First-principles data

CdAlSbSe (space group #160) / GGA-PBEsol / bulk modulus: 52 GPa
Sc6CoNi3Zn2 (space group #107), (001) in-plane biaxial strain of -0.8% / TM / electronic density of states near the Fermi level (within about 0.4 eV): 0.687 states/eV per atom
Ca2SnTe3 (space group #12) / GGA-PBEsol / average volume per atom: 31.4 Å^3/atom
YIrH6 (space group #166) / GGA-PBEsol / electron effective mass: 0.54 m0
Hf2ZrIn (space group P4/mmm) / HSE06 hybrid DFT / calculated E_g: 0.00 eV
MgZnSe2 (space group #115), at 6 gigapascals / PBEsol+D3(BJ) / calculated smallest valence-to-conduction band gap at the same k-point: 2.196 eV
NaAgCdSiTe4 (space group #82) / GGA-PBEsol / average volume per atom: 32.3 Å^3/atom
orthorhombic CsPbBr3 (space group #62) / r2SCAN meta-GGA / a-axis lattice constant: 9.850 angstrom / lattice parameter b: 4.611 angstrom / c lattice constant: 16.94 angstrom / density: 5.005 g/cc / mean distance to the closest neighbouring atom: 3.116 angstrom / shortest Pb–neighbor distance in the first coordination shell: 2.864 angstrom [experiment: a = 8.261 Å (powder XRD, on the paper's own axes), density = 4.87 g/cm³ (orthorhombic, 300 K)]
PtN2O2 (space group #166), at 2 gigapascals / HSE06+D3 / average volume per atom: 12.9 Å^3/atom
AgAl2S3I (space group Cm), on the lattice of AgGa2S3I / HSE06 hybrid DFT / mean distance to the closest neighbouring atom: 2.337 angstrom / average distance from the Al site to its 4 nearest neighbors: 2.312 angstrom
Ca2BN2Cl (space group #166) / GLLB-SC / calculated smallest valence-to-conduction band gap at the same k-point: 6.081 eV [experiment: Ca2BN2Cl (Pnma): band gap = 3.99 eV (powder, diffuse reflectance)]
alpha-AlAsO4, (0001) in-plane biaxial strain of +1.5% / PET-OMat-S (machine-learned potential) (remark: without LO-TO splitting) / top zone-centre optical mode: 987 cm-1
In4AlAs5 (space group #160) / GGA-PBEsol / formation energy: -0.23 eV per atom
TiGa (space group #123) / HSE06 hybrid DFT / calculated E_g: 0.00 eV
zinc-blende MgSe (space group F-43m) / HSE06 hybrid DFT / calculated E_g: 3.65 eV [experiment: band gap = 4.05 eV (zinc blende, 300 K)]
BaCaSnBi (space group #47) / PET-OMAD-S (machine-learned potential) / bulk modulus: 34 GPa